Simulation summary

Al2O3 (aluminium oxide) in R-3 (+2% axial strain in the [0001] direction) was studied in r²SCAN, where its calculated band gap equals 6.63 eV. When unstrained Al2O3 (hR10, R-3c) is measured, the band gap is 8.7 eV (ceramic, >99% purity). cubic perovskite strontium ferrate(IV) in Pm-3m was studied in GGA-PBE (remark: doubtful: the k-mesh, or the interpolation on it, may be too coarse), where its largest spin moment on one atom equals 2.678 μB. In experiments on it, the ordered moment is 2.7 μB (perovskite, for Fe, 77 K, helical spin structure). V2CN in P4/mmm was studied in r²SCAN, where its lowest optical phonon at the zone centre (negative if imaginary) equals 206.6 cm⁻¹. Within GGA-PBE, BiMn2SbO6 in Cm is found to have a lattice constant a of 5.763 Å, a lattice constant b of 5.628 Å, a lattice constant c of 8.073 Å, a density of 6.812 g/cm³, a mean distance to the nearest neighbour of 2.001 Å and a β of the conventional cell of 92.41 °. ordered InGa0.5Al0.5S3 in Cm was studied in GGA-PBEsol, where its mean distance from the S site to its first shell of neighbours equals 2.642 Å. ordered Sn0.2Si0.8C in I-4 was studied in revPBE+SOC (remark: doubtful: it includes the strain energy of another functional's geometry), where its formation energy equals -0.02 eV per atom. Within GGA-PBE, ordered Cd0.5Zn0.5S0.75Se0.25 in P3m1 is found to have a lowest optical phonon at the zone centre (negative if imaginary) of 35.60 cm⁻¹. Within GGA-PBEsol, L10 TiGa (+1.6% equibiaxial strain in (001)) is found to have a calculated band gap of 0.00 eV. PbF2 (lead difluoride) in P41212 (with the lattice vectors of SnF2) was studied in HSE06@PBE, where its calculated smallest direct gap equals 5.464 eV. When unstrained PbF2 (Fm-3m) is measured, the band gap is 5.84 eV (298 K, reflectance). Within AM05, Li2BiCl5 in I4/m is found to have a formation energy of -1.38 eV per atom. Within GGA-PBEsol, InGaO3 in R3c (+1.6% axial strain in the [11-20] direction) is found to have a lowest optical phonon at the zone centre (negative if imaginary) of 131.6 cm⁻¹. MnPtTe2 in Pmma (+2% axial strain in the [100] direction) was studied in GGA-PBE, where its density of states within about 0.2 eV of the Fermi level equals 0.672 states/eV per atom, its spin polarisation near the Fermi level equals -17.60 % and its largest spin moment on one atom equals 3.109 μB.